Computed values

## ZnAl2SnO6 in P-1
r2SCAN+rVV10 results
volume: 11 Å3/atom

## orthorhombic InTiIrO5 in Pnma, No. 62
r2SCAN+U results
volume: 11 Å3/atom

## tetragonal Ca3Pm3TlCSbN in P4mm, No. 99
r2SCAN results
volume: 25 Å3/atom

## monoclinic Ti2Se5 in C2/m, No. 12
r2SCAN+rVV10 results
volume: 23 Å3/atom

## tetragonal V3AlBi in I4/mmm, No. 139
r2SCAN+rVV10 results
volume: 17 Å3/atom

## α-SnS in Pnma, no spin
r2SCAN+rVV10 results
volume: 25 Å3/atom
measured: SnS (Pnma): volume = 24.31 Å³/atom (diffraction)

## cubic Hf3MoN6 in Ia-3, No. 206
r2SCAN results
volume: 12 Å3/atom

## hexagonal SrFe2SiO5 in P6_3, No. 173
r2SCAN+U results
volume: 13 Å3/atom